Calculated properties

a hexagonal LaNiZn(10$\bar{1}$0) slab in P$\bar{6}$2m, hexagonal (12.3 Å slab) was studied in PBEsol, where its specific surface energy equals 1.30 J m⁻².
Within PBE+D3(BJ), a sheet of NbMo2S6 in Cm (1 layer) is found to have a heat of formation of -0.96 eV atom⁻¹.
A film, in (0001) orientation, of Ir$_2$Ni (slab thickness ca. 13 Å, Miller indices {111} referred to the underlying cubic lattice) was studied in PBEsol, where its calculated E$_g$ equals 0.00 eV.
A free-standing 2D crystal of rhombohedral MoSeTe in R3m, rhombohedral (3-layer) was studied in r2SCAN+D3(BJ), where its avg. NN distance r$_{NN}$ equals 2.597 angstrom, its height difference Δz between the highest and lowest atoms equals 16.98 angstrom and its average spacing between adjacent layers equals 6.763 angstrom.
Nitrogen-site carbon (C$_{N}$) (next to 2 B) in a sheet of AlBN$_2$ (1/16 substitution) was studied in PBE+D4 (remark: doubtful), where its total magnetization of the cell equals 1 Bohr magnetons.
an orthorhombic TiVSi$_4$(010) slab in Amm2, orthorhombic (5.2 Å slab) was studied in r2SCAN, where its specific surface energy equals 2.04 J m⁻².
A free-standing 2D crystal of rhombohedral MoSTe in R3m, rhombohedral (2-layer) was studied in PBE+D3(BJ) (remark: doubtful), where its E$_{vac}$ − E$_{CBM}$ equals 3.28 eV.
A free-standing 2D crystal of rhombohedral ordered InSe$_{0.5}$S$_{0.5}$ in R3m, rhombohedral (1L nanosheet) was studied in rVV10, where its calculated E$_g$ equals 1.66 eV.
A free-standing 2D crystal of rhombohedral InSbSeTe$_2$ in R3m, rhombohedral (2-layer) was studied in PBE+D3(BJ), where its CBM effective mass equals 0.29 m_0.
In the lab, Li2S (Fm-3m) shows a volume of 15.62 Å³/atom (diffraction). Within PBEsol, antifluorite Li$_2$S is found to have a mean atomic volume of 15.4 Å³/atom.
As measured, ZnS (F-43m) has a band gap of 3.6 eV (sphalerite, at Γ). Within HSE06+D3(BJ), zincblende ZnS is found to have a calculated E$_g$^dir of 3.483 eV.
Neutral antisite silicon on the manganese sublattice (Si$_{Mn}$) in B20 MnSi (32-atom supercell) was studied in r2SCAN, where its DOS within ~0.4 eV of E$_F$ equals 0.469 states/eV per atom, its spin polarisation of the electronic states near the Fermi level equals -31.00 %, its total magnetization of the cell equals 26.99 Bohr magnetons and its maximum local spin moment equals 2.230 Bohr magnetons.
Within SevenNet-0 (machine-learned potential), trigonal Zn$_5$CdS$_6$ in P31m, trigonal is found to have a heat of formation of -0.77 eV atom⁻¹.
a trigonal Pb$_3$SSe$_2$(11$\bar{2}$0) slab in P$\bar{3}$m1, trigonal (6.5 Å slab) was studied in PBEsol (remark: doubtful: it includes the strain energy of another functional's geometry), where its specific surface energy equals 0.68 J m⁻².
tetragonal La$_2$ScTiO$_6$ in I4/m, tetragonal was studied in PBE, where its heat of formation equals -3.31 eV atom⁻¹.
Within PBE, the (11-20) surface of ferroelectric LiNbO3 in R3c (5.1 Å film) (remark: doubtful: it includes the strain energy of another functional's geometry) is found to have a specific surface energy of 0.86 J m⁻².
Within PBEsol, tantalum-site tungsten (W$_{Ta}$) in tetragonal ordered Ta$_{0.5}$Nb$_{0.5}$Ru in P4/mmm, tetragonal (25% W-doped, under -0.8% (001) epitaxial strain) is found to have a DOS within ~0.4 eV of E$_F$ of 0.852 states/eV per atom.
a tetragonal LaIrSi$_3$(100) slab in I4mm, tetragonal (8.5 Å slab) was studied in r2SCAN, where its DOS within ~0.2 eV of E$_F$ equals 0.442 states/eV per atom.
monoclinic ordered Cd$_{0.75}$Hg$_{0.25}$Se$_{0.5}$S$_{0.5}$ in Pm, monoclinic was studied in PW91 (remark: doubtful: the gap is so narrow that the bands may be inverted), where its CBM effective mass equals 0.04 m_0.
Within PBEsol, hexagonal PdAu in P$\bar{6}$m2, hexagonal is found to have a mean atomic volume of 15.8 Å³/atom.
Within HSE06@PBE, the (11-20) surface of In2AlSb3 in P3m1 (9.1 Å film) is found to have a calculated E$_g$^dir of 1.576 eV.
Experimentally, In (I4/mmm) has a volume of 26.14 Å³/atom (diffraction). Within PET-OMat-S (machine-learned potential), fcc In is found to have a mean atomic volume of 27.5 Å³/atom.
Indium-site aluminum (Al$_{In}$) in damiaoite (PtIn$_2$) (1/16 substitution) was studied in PBE, where its lattice constant a equals 6.438 angstrom, its mean dopant–neighbour distance over the 4 closest atoms equals 2.669 angstrom and its per-atom volume change ΔV/V$_0$ equals -1.301 %.
Within r2SCAN+rVV10, a free-standing 2D crystal of HfTeSe is found to have a workfunction of 4.95 eV.
Within PBE0@PBE, the (001) surface of cubic CsO4Cl in F-43m (8.1 Å film) is found to have a calculated E$_g$^dir of 8.098 eV.
a cubic AlN(110) slab in F$\bar{4}$3m, cubic (7.8 Å slab) was studied in RPBE, where its specific surface energy equals 2.04 J m⁻².
orthorhombic MgZn$_2$Te$_3$ in Imm2, orthorhombic was studied in PET-OMAD-S (machine-learned potential), where its heat of formation equals -0.53 eV atom⁻¹.
Within PBE, a neutral vacancy on the fluorine sublattice (V$_{F}$) in hexagonal RbF in P6$_3$/mmc, hexagonal (32-atom supercell) (remark: doubtful: the moment doesn't fit the electron count, so bands are partly filled on this k-mesh) is found to have a total magnetization of the cell of 0.890 Bohr magnetons and a maximum local spin moment of 0.016 Bohr magnetons.
hexagonal PbZnS$_2$ in P6$_3$mc, hexagonal was studied in rev-vdW-DF2, where its calculated largest spacing between adjacent energy levels near the Fermi level equals 0.802 eV and its calculated energy separation between the highest filled and lowest empty states equals 0.802 eV.
an orthorhombic FeSbAs(100) slab in Pmn2$_1$, orthorhombic (6.1 Å slab) was studied in PBEsol (remark: doubtful: it includes the strain energy of another functional's geometry), where its specific surface energy equals 1.40 J m⁻².
Within PBEsol, a neutral vacancy on the palladium sublattice (V$_{Pd}$) in half-Heusler HfPdSn (24-atom supercell) is found to have a calculated energy separation between the highest filled and lowest empty states of 0.074 eV.
Nb substituting for Hf in Ti2HfCN2 in P3m1 (1 in 4) was studied in PBEsol, where its DOS within ~0.4 eV of E$_F$ equals 0.364 states/eV per atom.